{"compound": "ScCo2", "space_group": "Fd-3m", "experiment": "volume 13.63 Å³/atom (diffraction)", "method": "GGA-PBE", "remark": "doubtful", "V/N [Å3/atom]": 14}
{"compound": "TiTaAl6", "space_group": "P4/mmm", "system": "-1% biaxial strain in the (001) plane", "method": "GGA-PBE", "V/N [Å3/atom]": 16}
{"compound": "W2CoPtP2", "space_group": "Pmn2_1, no. 31", "system": "-1.5% biaxial strain in the (001) plane", "method": "r²SCAN", "computed electronic band gap [eV]": 0.0}
{"compound": "zinc-blende AlP", "space_group": "F-43m", "experiment": "microindentation hardness 5.5 GPa, Debye temperature 687 K (300 K)", "method": "GFN1-xTB (tight binding)", "Vickers hardness (empirical model) [GPa]": 5.737, "longitudinal wave speed c_L in a polycrystal [km/s]": 7.372, "v_t (polycrystal) [km/s]": 4.122, "θ_D from elastic constants [K]": 491.1}
{"compound": "wurtzite cadmium monosulfide", "experiment": "bulk modulus 59 GPa (hexagonal, 293 K, polycrystal average from single-crystal data)", "method": "GGA-PBEsol", "bulk elastic modulus [GPa]": 61}
{"compound": "FeBiAsS", "space_group": "P4/nmm, no. 129", "method": "GGA-PBEsol", "magnetic moment [μB/atom]": 0.5}
{"compound": "Ti2Pd3", "space_group": "Cmcm, no. 63", "system": "+1.2% shear strain between [010] and [001]", "method": "GGA-PBE", "density of states N(E) averaged over approximately E_F ± 0.2 eV [states/eV per atom]": 0.819}
{"compound": "Rb4HCl3", "space_group": "P4/mmm, no. 123", "system": "-0.5% biaxial strain in the (100) plane", "method": "PBE0@PBE", "computed electronic band gap [eV]": 5.0}